{"formula": "YCu5S4", "sg": "Cc, no. 9", "xc": "r2SCAN+rVV10", "volume [Å³/atom]": 16.7}
{"formula": "Sr2MnO3", "sg": "Pca21, no. 29", "xc": "r²SCAN", "volume [Å³/atom]": 15.8}
{"formula": "PAt3O4", "sg": "P-1", "xc": "r2SCAN+rVV10", "volume [Å³/atom]": 23.3}
{"formula": "Mg3GeO5", "sg": "R-3m, no. 166", "xc": "r²SCAN", "volume [Å³/atom]": 9.9}
{"formula": "FeNbTe2", "sg": "Pmna", "xc": "r2SCAN+rVV10", "volume [Å³/atom]": 23.6, "measured": "volume = 22.38 Å³/atom (diffraction)"}
{"formula": "GeIrO4", "sg": "P21/c, no. 14", "xc": "r²SCAN", "volume [Å³/atom]": 10.0}
{"formula": "Ca2RuO5", "sg": "P212121", "xc": "r²SCAN", "volume [Å³/atom]": 12.5}
{"formula": "PbIn2S4", "sg": "Pnma, no. 62", "xc": "r²SCAN", "volume [Å³/atom]": 22.6, "measured": "volume = 22.13 Å³/atom (diffraction)"}